First-principles data

| Compound | Space group | Case | Method | Atomic volume [A^3/atom] | measured |
|---|---|---|---|---|---|
| hexagonal Co2Ge | - | at 20 GPa | rev-vdW-DF2 | 10.6 | - |
| Sr2TaSnO6 | P4/mmm | - | r2SCAN | 14.3 | - |
| ordered Ta0.5Nb0.5O2 | Cmmm | at 12 GPa | PBEsol | 11.2 | - |
| MgCdPb2O4 | I4mm | - | rVV10 | 18.3 | - |
| AgIn | P-6m2 | -2% uniaxial deformation along [11-20] | PBEsol | 19.9 | - |
| BN | Fmm2 | +1.2% uniaxial deformation along [100] | GFN1-xTB (tight binding) | 9.3 | unstrained BN (F-43m): volume 5.91 Å³/atom (diffraction) |
| La2FeCoSi2 | P-4m2 | -2.25% biaxial strain in the (001) plane | PBEsol | 18.7 | - |
| Pb2MgF6 | I4/mmm | - | PBE | 14.2 | - |
| CrFeCo2N4 | Cm | - | MACE-MPA-0 (machine-learned potential) | 9.5 | - |
| AuLiBrI | P3m1 | - | PET-MAD-S 1.6+D3(BJ) (machine-learned potential) | 28.7 | - |
| antiperovskite Cr3GaN | - | +3% uniaxial deformation along [111] | PET-OMAD-S (machine-learned potential) | 10.9 | - |
| Ga3Al2PAs4 | R3m | - | GFN1-xTB (tight binding) | 22.7 | - |